Q: What does r²SCAN+rVV10 give for SrPbSe<sub>2</sub> (strontium lead selenide) [#166]?
A: The V/N is 29.9 A^3/atom.

Q: What does DFT (PBE) give for Y<sub>2</sub>Os intermetallic [#140]?
A: The V/N is 24.6 A^3/atom.

Q: What does vdW-DF3-opt2 give for Bi<sub>2</sub>HgTe<sub>4</sub> (bismuth mercury telluride) [#166]?
A: The V/N is 32.6 A^3/atom.

Task: estimate the BEEF-vdW result for Li3Ba4AlP2 [R3m].
Answer: V/N 32.4 A^3/atom

Q: What does DFT (r2SCAN) give for cubic barium bismuthate [#225]?
A: The V/N is 16.7 A^3/atom.
Measurements on BaBiO3 (Fm-3m) find a volume of 16.90 Å³/atom (diffraction).

Task: estimate the DFT (r2SCAN) result for BaSrPa2Ir4 [P21/m].
Answer: V/N 24.7 A^3/atom

Q: What does DFT (r2SCAN) give for ZrCuAl<sub>3</sub> intermetallic [#123]?
A: The V/N is 16.3 A^3/atom.

Task: estimate the DFT (r2SCAN) result for BBO [#60].
Answer: V/N 14.1 A^3/atom
In experiments on BaB2O4 (R3c), the volume is 13.87 Å³/atom (298 K, diffraction).

Q: What does r²SCAN+rVV10 give for Na2DyCl5 [P21/c]?
A: The V/N is 26.7 A^3/atom.

Task: estimate the DFT (r2SCAN) result for TiNbMoB<sub>6</sub> (titanium niobium molybdenum boride) [#187].
Answer: V/N 8.8 A^3/atom

Task: estimate the DFT (r2SCAN) result for Hf<sub>3</sub>Cu<sub>4</sub>Sn<sub>4</sub> intermetallic [#12].
Answer: V/N 18.2 A^3/atom

Task: estimate the DFT (r2SCAN) result for ordered Mg<sub>0.5</sub>Zn<sub>0.5</sub> [#227] (treated as non-magnetic).
Answer: V/N 17.2 A^3/atom

Q: What does DFT (r2SCAN) give for Li<sub>2</sub>MgO<sub>2</sub> (lithium magnesium oxide) [#164]?
A: The V/N is 8.4 A^3/atom.

Q: What does DFT (r2SCAN) give for AcPt<sub>2</sub>Si<sub>2</sub> (actinium platinum silicide) [#139]?
A: The V/N is 19.6 A^3/atom.

Q: What does DFT (r2SCAN) give for Lu<sub>3</sub>NiGa intermetallic [#12]?
A: The V/N is 22.0 A^3/atom.

Q: What does DFT (r2SCAN) give for phenakite-type lithium molybdate?
A: The V/N is 13.4 A^3/atom.
Experimentally, it has a volume of 13.49 Å³/atom (150 K, diffraction).

Q: What does DFT (r2SCAN) give for Tb<sub>2</sub>HfAl<sub>9</sub> intermetallic [#123]?
A: The V/N is 18.3 A^3/atom.

Q: What does DFT (PBEsol) give for YMgSi<sub>4</sub>N<sub>7</sub> [#173]?
A: The V/N is 11.2 A^3/atom.

Q: What does DFT (r2SCAN) give for Hf<sub>4</sub>CS [#160]?
A: The V/N is 17.6 A^3/atom.

Task: estimate the DFT (r2SCAN) result for Mg2Au3PaO6 [C2/m].
Answer: V/N 14.1 A^3/atom

Task: estimate the r²SCAN+rVV10 result for K2PbCl6 [P-31m].
Answer: V/N 33.4 A^3/atom

Task: estimate the r²SCAN+rVV10 result for KLaPt4 [P63mc].
Answer: V/N 19.5 A^3/atom

Task: estimate the DFT (r2SCAN) result for fergusonite lutetium tantalate [#15].
Answer: V/N 11.8 A^3/atom
In the lab, LuTaO4 (P2/c) shows a volume of 11.92 Å³/atom (diffraction).

Task: estimate the DFT (r2SCAN) result for K3LaF6 [P21/c].
Answer: V/N 19.8 A^3/atom

Task: estimate the r²SCAN+rVV10 result for brannerite-type zinc metavanadate [#12].
Answer: V/N 10.8 A^3/atom
Measurements on ZnV2O6 (C2) find a volume of 11.07 Å³/atom (diffraction).

Q: What does DFT (PBE) give for BaRh<sub>2</sub>P<sub>2</sub> (barium rhodium phosphide) [#139]?
A: The V/N is 20.0 A^3/atom.

Task: estimate the DFT (r2SCAN) result for Zr<sub>3</sub>Ti<sub>2</sub>Si<sub>3</sub> (zirconium titanium silicide) [#193].
Answer: V/N 17.5 A^3/atom

Task: estimate the DFT (r2SCAN) result for L10 FeNi.
Answer: V/N 11.2 A^3/atom
Measurements on FeNi (P4/mmm) find a volume of 11.49 Å³/atom (diffraction).

Task: estimate the DFT (PBE) result for Pt<sub>9</sub>Au<sub>3</sub>Cd<sub>4</sub> intermetallic [#6].
Answer: V/N 16.9 A^3/atom

Q: What does DFT (r2SCAN) give for Lu2CuAgPb2 [P3m1]?
A: The V/N is 22.7 A^3/atom.

Task: estimate the r²SCAN+rVV10 result for GeNbS [P4/nmm].
Answer: V/N 16.2 A^3/atom

Task: estimate the DFT (r2SCAN) result for bismuth triborate [#158].
Answer: V/N 16.9 A^3/atom
Experimentally, BiB3O6 (C2) has a volume of 11.13 Å³/atom (diffraction).